Calculated properties

With PBE, we obtain for LiPbBO3 [P3] a theoretical minimum direct band gap of 3.64 eV.

With HSE06, we obtain for KOsCl6 [F-43m] a theoretical minimum direct band gap of 2.05 eV.

With PBE, we obtain for Ca3Be2F10 [P-1] a theoretical minimum direct band gap of 6.98 eV.

Calculations on BaCd2TlSb3 [Imm2] with HSE06 yield a theoretical minimum direct band gap of 0.59 eV.

Calculations on Be2AlCl2F5 [C2/m] with HSE06 yield a theoretical minimum direct band gap of 8.01 eV.

Calculations on CoFeF6 [P42nm] with r2SCAN+U yield a theoretical minimum direct band gap of 2.50 eV.

With HSE06, we obtain for Cs2ZnMn2Te4 [P42/nnm] a theoretical minimum direct band gap of 2.73 eV.

Calculations on ScSiTe3 [R-3] with r2SCAN+rVV10 yield a theoretical minimum direct band gap of 1.29 eV.

Calculations on chalcopyrite CuBS2 with HSE06 yield a theoretical minimum direct band gap of 2.77 eV. In experiments on it, the band gap is 3.61 eV (powder, UV-Vis diffuse reflectance).

With HSE06, we obtain for RhPSe [Pca21] a theoretical minimum direct band gap of 2.23 eV.

With HSE06, we obtain for KHg2(SO3)Cl3 [Cmc21] a theoretical minimum direct band gap of 4.11 eV.

With HSE06, we obtain for LiZrIrPb [F-43m] a theoretical minimum direct band gap of 2.37 eV.

With HSEsol, we obtain for KAu3S2 [P-3m1] a theoretical minimum direct band gap of 2.54 eV, a crystallographic density D_x of 7.20 g/cc and an E_compound − E_competing phases of 1 meV atom⁻¹.

With HSE06, we obtain for Ca3AsCl3 [Pm-3m] a theoretical minimum direct band gap of 2.73 eV.

Calculations on Ba2ZnAs2 [Ibam] with HSE06 yield a theoretical minimum direct band gap of 1.32 eV.

Calculations on Ac2ThO4Br2 [I4/mmm] with HSE06 yield a theoretical minimum direct band gap of 5.61 eV.